compound & symmetry & system & functional & remark & result & measured \\
\hline
nickel gold antimonide Ni₅Au₂Sb & I4/mmm & - & HSE06 & doubtful: it relaxed to a cell whose proportions differ from the given one's by over 8%; without LO-TO splitting & maximum zone-center phonon frequency (no LO-TO splitting) 248 cm⁻¹ & - \\
scandium indium nitride ScInN₂ & P3m1 & -2.4% strain applied along the [0001] axis & SevenNet-l3i5 (machine-learned potential) & - & average volume per atom 14.8 A^3/atom & - \\
C28H16N2 & C2/c & - & rVV10 & doubtful & cell parameter along the c axis 7.124 angstrom & a = 11.053, b = 23.965, c = 7.263 Å (190 K, on the paper's own axes) \\
Sr₂CaPBi & P4/mmm & pressure: 3 GPa & PET-OMAD-S (machine-learned potential) & - & average volume per atom 32.3 A^3/atom & - \\
GdCu₂ intermetallic & Imma & (001) biaxial strain, ε = +3% & GGA-PBEsol & - & average volume per atom 17.8 A^3/atom & - \\
TiSe2 & R-3m & at 8 GPa & rev-vdW-DF2 & - & density of states within about 0.2 eV of the Fermi energy 0.357 states/eV per atom; Fermi velocity averaged over the Fermi surface 5.050 10⁵ m/s & - \\
Pb₅SnS₅Te & P3m1 & (0001) biaxial strain, ε = -1.5% & HSE06 & - & computed direct gap E_g,dir 0.896 eV & - \\
barium hafnium iron oxide Ba₂HfFeO₆ & Fm-3m & - & GGA-PBEsol & - & formation enthalpy -2.75 eV per atom & - \\